According to LDA, Sn₄SSe₃ in Pm (under 2 GPa pressure) has a calculated direct band gap of 0.732 eV. Measurements on Sn4SSe3 (alloy, Pnma) at ambient pressure find a band gap of 0.94 eV (300 K).

At the GW (G₀W₀@PBE) level, MgZnF₄ in Cmmm (applied [010]–[001] shear of +4.5%) shows a calculated direct band gap of 8.837 eV.

According to PBEsol0, SnSiO₄ in C2 has a calculated direct band gap of 5.361 eV.

According to PBEsol, BaSrTi₂O₆ in Amm2 (+1% (010) biaxial strain, out-of-plane dimension fixed) has a calculated direct band gap of 2.353 eV. Measurements on BaSrTi2O6 (alloy, Pm-3m) find a smallest direct gap of 3.96 eV (film, optical transmittance).